{"compound": "Os7Sc4Ge6", "space_group": "Im-3m", "method": "DFT (PBE)", "formation enthalpy [eV atom⁻¹]": -0.42}
{"compound": "Zn4Si2O7(OH)2·H2O", "space_group": "Imm2", "method": "r2SCAN+rVV10", "formation enthalpy [eV atom⁻¹]": -1.91, "measured": "formation enthalpy -3865 kJ/mol for Zn4Si2H4O10 (298.15 K, melt solution calorimetry)"}
{"compound": "MnNaIO6", "space_group": "R-3", "method": "DFT (r2SCAN)", "formation enthalpy [eV atom⁻¹]": -1.19}
{"compound": "barium metatantalate", "space_group": "Pbam", "method": "DFT (PBE)", "formation enthalpy [eV atom⁻¹]": -3.01}
{"compound": "Ta3Ir4Pd", "space_group": "P4/mmm", "method": "DFT (r2SCAN)", "formation enthalpy [eV atom⁻¹]": -0.59}
{"compound": "SrNiPd4Ge3", "space_group": "Cmcm", "method": "DFT (r2SCAN)", "formation enthalpy [eV atom⁻¹]": -0.59}
{"compound": "GdRu3Si2", "space_group": "P6/mmm", "method": "DFT (PBE)", "formation enthalpy [eV atom⁻¹]": -0.64}
{"compound": "LiCoCrF6", "space_group": "Cmmm", "method": "r2SCAN+U", "formation enthalpy [eV atom⁻¹]": -2.86}
{"compound": "LiFeO2", "space_group": "Immm", "method": "r2SCAN+U", "formation enthalpy [eV atom⁻¹]": -1.64, "measured": "LiFeO2 (alloy, Fm-3m): formation enthalpy -750.7 kJ/mol (solution calorimetry)"}
{"compound": "ZnB2S4", "space_group": "I-4", "method": "r2SCANh", "formation enthalpy [eV atom⁻¹]": -0.62}
{"compound": "Cu3Li3O4", "space_group": "Cmmm", "method": "DFT (r2SCAN)", "formation enthalpy [eV atom⁻¹]": -1.25}
{"compound": "Cu2LaBa2TlO7", "space_group": "Pmm2", "method": "DFT (r2SCAN)", "formation enthalpy [eV atom⁻¹]": -2.05}